DFT results

At the DFT (PBEsol) level, CdZn2STe2 (P3m1) shows a calculated largest eigenvalue gap in the neighborhood of the Fermi level of 0.643 eV and a calculated energy gap between occupied and unoccupied states of 0.643 eV.
According to hybrid DFT (HSE06), a neutral Sb vacancy (site 2 of 2) in Al8PAs5Sb2 (Pm) (64-atom cell) has a calculated largest eigenvalue gap in the neighborhood of the Fermi level of 0.774 eV, a calculated energy gap between occupied and unoccupied states of 0.774 eV, a net magnetic moment of the simulation cell (spin only) of 1 μB and a maximum local spin moment of 0.124 μB.
According to DSH, the V_Zn⁰ defect (site 2 of 3) in ordered Mg0.25Zn0.75O (Cc) (32-atom cell) (remark: doubtful) has a calculated largest eigenvalue gap in the neighborhood of the Fermi level of 1.760 eV. When Mg0.25Zn0.75O (alloy, P63mc) is measured, the band gap is 3.83 eV (film, optical absorption).
At the hybrid DFT (HSE06) level, Cd substituting for Ga (site 2 of 2) in In2Ga3P5 (C2) (16.7% Cd) shows a calculated largest eigenvalue gap in the neighborhood of the Fermi level of 1.755 eV and a calculated energy gap between occupied and unoccupied states of 0.000 eV. Experiment gives Ga0.6In0.4P (alloy, F-43m) an optical gap of 1.85 eV (approximate, 3.5-4 nm film made by ion implantation on GaP(111), optical absorption).
According to PBE0, CsSrF3 (R-3c) has a calculated largest eigenvalue gap in the neighborhood of the Fermi level of 9.169 eV and a calculated energy gap between occupied and unoccupied states of 9.169 eV.
According to DFT (PBEsol), Ce substituting for La (19-fold site) in La2Ti2SiO9 (C2/m) (1 in 4) has a calculated largest eigenvalue gap in the neighborhood of the Fermi level of 2.657 eV and a calculated energy gap between occupied and unoccupied states of 0.000 eV.
At the TM level, the Te_S⁰ defect (site 2 of 2) in Mo3S3SeTe2 (Cm) (36-atom cell) shows a calculated largest eigenvalue gap in the neighborhood of the Fermi level of 0.716 eV and a calculated energy gap between occupied and unoccupied states of 0.716 eV.
At the DFT (PBEsol) level, the Rb_Ba defect in BaAgAsTe3 (P2_1/m) (1 in 4) shows a calculated largest eigenvalue gap in the neighborhood of the Fermi level of 0.251 eV and a calculated energy gap between occupied and unoccupied states of 0.000 eV.
According to DFT (r2SCAN), the Ni_Au defect in La3Au3Bi4 (I-43d) (1 in 12) has a calculated largest eigenvalue gap in the neighborhood of the Fermi level of 0.434 eV and a calculated energy gap between occupied and unoccupied states of 0.000 eV.
At the TM level, the Te_As defect in Ga2Al2AsSb3 (C2) (1 in 4) shows a calculated largest eigenvalue gap in the neighborhood of the Fermi level of 0.768 eV and a calculated energy gap between occupied and unoccupied states of 0.000 eV.
At the DFT (r2SCAN) level, the Zn_Cu defect in CuMoO4-III (1 in 4) (remark: not the ground state) shows a calculated largest eigenvalue gap in the neighborhood of the Fermi level of 0.843 eV and a calculated energy gap between occupied and unoccupied states of 0.843 eV.
At the hybrid DFT (HSE06) level, the V_Ge⁰ defect in SrMoGeO5 (C2/c) (32-atom cell) shows a calculated largest eigenvalue gap in the neighborhood of the Fermi level of 1.978 eV, a calculated energy gap between occupied and unoccupied states of 0.721 eV and a maximum local spin moment of 0.792 μB.
At the mBEEF level, CsGaSe2 (C2/c) shows a calculated largest eigenvalue gap in the neighborhood of the Fermi level of 3.133 eV and a calculated energy gap between occupied and unoccupied states of 3.133 eV.
According to hybrid DFT (HSE06), Hg substituting for Al in Cd4Al6O12Te (I-43m) (1 in 12) has a calculated largest eigenvalue gap in the neighborhood of the Fermi level of 2.006 eV, a calculated energy gap between occupied and unoccupied states of 1.384 eV, a net magnetic moment of the simulation cell (spin only) of 1 μB and a maximum local spin moment of 0.234 μB.
According to PBE0, Ba2SiSe4 (Ama2) has a calculated largest eigenvalue gap in the neighborhood of the Fermi level of 4.241 eV and a calculated energy gap between occupied and unoccupied states of 4.241 eV.
According to hybrid DFT (HSE06), SrVSi2O7 (P2_1/m) has a calculated largest eigenvalue gap in the neighborhood of the Fermi level of 4.227 eV, a calculated energy gap between occupied and unoccupied states of 4.227 eV and a maximum local spin moment of 0.791 μB.
At the hybrid DFT (HSE06) level, the Ga_Cu defect in hexagonal delafossite ScCuO2 (1 in 8) shows a calculated largest eigenvalue gap in the neighborhood of the Fermi level of 1.840 eV and a calculated energy gap between occupied and unoccupied states of 1.840 eV. Experimentally, undoped ScCuO2 (phase not stated) has an optical gap of 3.3 eV.
According to r2SCAN50, the Tl_i⁰ defect in NaTl2MnCl6 (I4/m) (30-atom cell) (remark: doubtful: the moment doesn't fit the electron count, so bands are partly filled on this k-mesh) has a calculated largest eigenvalue gap in the neighborhood of the Fermi level of 1.315 eV, a calculated energy gap between occupied and unoccupied states of 0.000 eV, a net magnetic moment of the simulation cell (spin only) of 14 μB and a maximum local spin moment of 4.626 μB.
At the PBEsol+D3 level, MgCdHg2S4 (I-42m) shows a calculated largest eigenvalue gap in the neighborhood of the Fermi level of 0.829 eV and a calculated energy gap between occupied and unoccupied states of 0.829 eV.
According to DFT (r2SCAN), RbCu2Br3 (Cmcm) has a calculated largest eigenvalue gap in the neighborhood of the Fermi level of 2.139 eV and a calculated energy gap between occupied and unoccupied states of 2.139 eV.
According to hybrid DFT (HSE06), the Y_Sb⁰ defect in K2YSbTe4 (P2/m) (32-atom cell) has a calculated largest eigenvalue gap in the neighborhood of the Fermi level of 2.095 eV and a calculated energy gap between occupied and unoccupied states of 2.095 eV.
At the PBE0-1/3 level, B6P3AsSb2 (Cm) shows a calculated largest eigenvalue gap in the neighborhood of the Fermi level of 2.359 eV and a calculated energy gap between occupied and unoccupied states of 2.359 eV.
At the DFT (PBEsol) level, InGaSTe (Pm) shows a calculated largest eigenvalue gap in the neighborhood of the Fermi level of 0.824 eV and a calculated energy gap between occupied and unoccupied states of 0.824 eV.
According to hybrid DFT (HSE06), the F_O defect in Li6UO6 (R-3m) (1 in 24) (remark: doubtful) has a calculated largest eigenvalue gap in the neighborhood of the Fermi level of 1.903 eV.